{"compound": "LaCuInGa2", "space_group": "Imm2", "method": "DFT-r2SCAN", "remark": "metallic, and in good metals electrons carry most of the heat", "bulk over shear modulus": 1.86, "longitudinal sound speed [km/s]": 4.33, "transverse sound speed [km/s]": 2.42, "mean sound speed [km/s]": 2.70, "Debye temperature [K]": 293, "minimum lattice thermal conductivity [W/(m K)]": 0.68}
{"compound": "Ba2RhPtSn4", "space_group": "Amm2", "method": "DFT-r2SCAN", "remark": "metallic, and in good metals electrons carry most of the heat", "bulk over shear modulus": 2.46, "longitudinal sound speed [km/s]": 3.38, "transverse sound speed [km/s]": 1.74, "mean sound speed [km/s]": 1.95, "Debye temperature [K]": 193, "minimum lattice thermal conductivity [W/(m K)]": 0.42}
{"compound": "CaO12P3SbTi", "space_group": "R3c, rhombohedral", "method": "DFT-r2SCAN", "bulk over shear modulus": 2.59, "longitudinal sound speed [km/s]": 6.17, "transverse sound speed [km/s]": 3.11, "mean sound speed [km/s]": 3.49, "Debye temperature [K]": 435, "minimum lattice thermal conductivity [W/(m K)]": 1.2}
{"compound": "Au4Ba5In", "space_group": "P4/mmm, tetragonal", "method": "DFT-r2SCAN", "remark": "metallic, and in good metals electrons carry most of the heat", "bulk over shear modulus": 2.24, "longitudinal sound speed [km/s]": 2.58, "transverse sound speed [km/s]": 1.36, "mean sound speed [km/s]": 1.52, "Debye temperature [K]": 141, "minimum lattice thermal conductivity [W/(m K)]": 0.29}
{"compound": "In2RhY", "space_group": "Cmcm, orthorhombic", "method": "DFT-r2SCAN", "remark": "metallic, and in good metals electrons carry most of the heat", "bulk over shear modulus": 3.09, "longitudinal sound speed [km/s]": 4.13, "transverse sound speed [km/s]": 1.97, "mean sound speed [km/s]": 2.21, "Debye temperature [K]": 236, "minimum lattice thermal conductivity [W/(m K)]": 0.58}
{"compound": "Ba3Ga2Sb4", "space_group": "C2/m, monoclinic", "method": "r²SCAN+rVV10", "remark": "metallic, and in good metals electrons carry most of the heat", "bulk over shear modulus": 2.09, "longitudinal sound speed [km/s]": 3.22, "transverse sound speed [km/s]": 1.74, "mean sound speed [km/s]": 1.94, "Debye temperature [K]": 178, "minimum lattice thermal conductivity [W/(m K)]": 0.35}
{"compound": "Fe3Si (triiron silicide)", "space_group": "Pm-3m, cubic", "experiment": "Fe3Si (Fm-3m): Debye temperature 501 K (from elastic constants at 0 K)", "method": "DFT-r2SCAN", "remark": "metallic, and in good metals electrons carry most of the heat", "bulk over shear modulus": 2.13, "longitudinal sound speed [km/s]": 6.26, "transverse sound speed [km/s]": 3.36, "mean sound speed [km/s]": 3.75, "Debye temperature [K]": 493, "minimum lattice thermal conductivity [W/(m K)]": 1.4}
{"compound": "Ca2YRuO6", "space_group": "P21/c", "method": "DFT-r2SCAN", "bulk over shear modulus": 2.03, "longitudinal sound speed [km/s]": 7.28, "transverse sound speed [km/s]": 3.97, "mean sound speed [km/s]": 4.43, "Debye temperature [K]": 565, "minimum lattice thermal conductivity [W/(m K)]": 1.6}
{"compound": "Y3Pd4Ge4", "space_group": "Immm", "method": "DFT-r2SCAN", "remark": "metallic, and in good metals electrons carry most of the heat", "bulk over shear modulus": 1.87, "longitudinal sound speed [km/s]": 5.11, "transverse sound speed [km/s]": 2.86, "mean sound speed [km/s]": 3.18, "Debye temperature [K]": 357, "minimum lattice thermal conductivity [W/(m K)]": 0.86}
{"compound": "La4As3O4", "space_group": "Amm2", "method": "DFT-r2SCAN", "remark": "metallic, and in good metals electrons carry most of the heat", "bulk over shear modulus": 1.91, "longitudinal sound speed [km/s]": 4.56, "transverse sound speed [km/s]": 2.53, "mean sound speed [km/s]": 2.82, "Debye temperature [K]": 302, "minimum lattice thermal conductivity [W/(m K)]": 0.69}
{"compound": "Sc2Ir6C", "space_group": "Fm-3m", "method": "DFT-r2SCAN", "remark": "metallic, and in good metals electrons carry most of the heat", "bulk over shear modulus": 1.84, "longitudinal sound speed [km/s]": 5.42, "transverse sound speed [km/s]": 3.04, "mean sound speed [km/s]": 3.39, "Debye temperature [K]": 417, "minimum lattice thermal conductivity [W/(m K)]": 1.1}
{"compound": "Co2GaNNi", "space_group": "P4/mmm, tetragonal", "method": "DFT-r2SCAN", "remark": "metallic, and in good metals electrons carry most of the heat", "bulk over shear modulus": 3.20, "longitudinal sound speed [km/s]": 6.10, "transverse sound speed [km/s]": 2.87, "mean sound speed [km/s]": 3.22, "Debye temperature [K]": 440, "minimum lattice thermal conductivity [W/(m K)]": 1.4}
{"compound": "NdRh2Si2", "space_group": "I4/mmm, tetragonal", "method": "DFT-r2SCAN", "remark": "metallic, and in good metals electrons carry most of the heat", "bulk over shear modulus": 1.64, "longitudinal sound speed [km/s]": 5.87, "transverse sound speed [km/s]": 3.40, "mean sound speed [km/s]": 3.78, "Debye temperature [K]": 438, "minimum lattice thermal conductivity [W/(m K)]": 1.1}
{"compound": "In4MgRh5", "space_group": "P4/mmm, tetragonal", "method": "DFT-r2SCAN", "remark": "metallic, and in good metals electrons carry most of the heat", "bulk over shear modulus": 2.16, "longitudinal sound speed [km/s]": 5.04, "transverse sound speed [km/s]": 2.70, "mean sound speed [km/s]": 3.01, "Debye temperature [K]": 355, "minimum lattice thermal conductivity [W/(m K)]": 0.91}
{"compound": "Ba4Ir3O12Ti", "space_group": "R-3m, rhombohedral", "method": "DFT-r2SCAN", "remark": "metallic, and in good metals electrons carry most of the heat", "bulk over shear modulus": 2.61, "longitudinal sound speed [km/s]": 5.05, "transverse sound speed [km/s]": 2.54, "mean sound speed [km/s]": 2.85, "Debye temperature [K]": 356, "minimum lattice thermal conductivity [W/(m K)]": 0.99}
{"compound": "AlCuLaPd", "space_group": "R3m, rhombohedral", "method": "DFT-r2SCAN", "remark": "metallic, and in good metals electrons carry most of the heat", "bulk over shear modulus": 2.82, "longitudinal sound speed [km/s]": 4.19, "transverse sound speed [km/s]": 2.06, "mean sound speed [km/s]": 2.31, "Debye temperature [K]": 251, "minimum lattice thermal conductivity [W/(m K)]": 0.61}
{"compound": "P8Sr5", "space_group": "C2/m, monoclinic", "method": "r²SCAN+rVV10", "bulk over shear modulus": 1.45, "longitudinal sound speed [km/s]": 5.35, "transverse sound speed [km/s]": 3.20, "mean sound speed [km/s]": 3.55, "Debye temperature [K]": 358, "minimum lattice thermal conductivity [W/(m K)]": 0.75}
{"compound": "ordered Mg0.5Zn0.5GeO3", "space_group": "C2/c, monoclinic", "method": "DFT-r2SCAN", "bulk over shear modulus": 1.83, "longitudinal sound speed [km/s]": 6.15, "transverse sound speed [km/s]": 3.45, "mean sound speed [km/s]": 3.84, "Debye temperature [K]": 514, "minimum lattice thermal conductivity [W/(m K)]": 1.5}
{"compound": "C7H5MnNO5", "space_group": "P2_1/c, monoclinic", "method": "r²SCAN+rVV10", "bulk over shear modulus": 2.15, "longitudinal sound speed [km/s]": 5.12, "transverse sound speed [km/s]": 2.74, "mean sound speed [km/s]": 3.06, "Debye temperature [K]": 427, "minimum lattice thermal conductivity [W/(m K)]": 1.3}
{"compound": "As12Co3Ni", "space_group": "R-3, rhombohedral", "method": "DFT-r2SCAN", "remark": "metallic, and in good metals electrons carry most of the heat", "bulk over shear modulus": 1.39, "longitudinal sound speed [km/s]": 5.84, "transverse sound speed [km/s]": 3.54, "mean sound speed [km/s]": 3.91, "Debye temperature [K]": 449, "minimum lattice thermal conductivity [W/(m K)]": 1.1}
{"compound": "Al3Sc4Ti", "space_group": "P4/mmm, tetragonal", "method": "DFT-r2SCAN", "remark": "metallic, and in good metals electrons carry most of the heat", "bulk over shear modulus": 1.60, "longitudinal sound speed [km/s]": 6.73, "transverse sound speed [km/s]": 3.93, "mean sound speed [km/s]": 4.36, "Debye temperature [K]": 480, "minimum lattice thermal conductivity [W/(m K)]": 1.1}
{"compound": "Y5Ag4Zn", "space_group": "P4/mmm", "method": "DFT-r2SCAN", "remark": "metallic, and in good metals electrons carry most of the heat", "bulk over shear modulus": 2.23, "longitudinal sound speed [km/s]": 4.13, "transverse sound speed [km/s]": 2.19, "mean sound speed [km/s]": 2.45, "Debye temperature [K]": 254, "minimum lattice thermal conductivity [W/(m K)]": 0.58}
{"compound": "CFe3Zn", "space_group": "R-3m, rhombohedral", "method": "DFT-r2SCAN", "remark": "metallic, and in good metals electrons carry most of the heat", "bulk over shear modulus": 1.74, "longitudinal sound speed [km/s]": 6.30, "transverse sound speed [km/s]": 3.60, "mean sound speed [km/s]": 4.00, "Debye temperature [K]": 530, "minimum lattice thermal conductivity [W/(m K)]": 1.5}
{"compound": "GeNRu2Sr2", "space_group": "Immm, orthorhombic", "method": "DFT-r2SCAN", "remark": "metallic, and in good metals electrons carry most of the heat", "bulk over shear modulus": 2.52, "longitudinal sound speed [km/s]": 4.82, "transverse sound speed [km/s]": 2.46, "mean sound speed [km/s]": 2.76, "Debye temperature [K]": 297, "minimum lattice thermal conductivity [W/(m K)]": 0.71}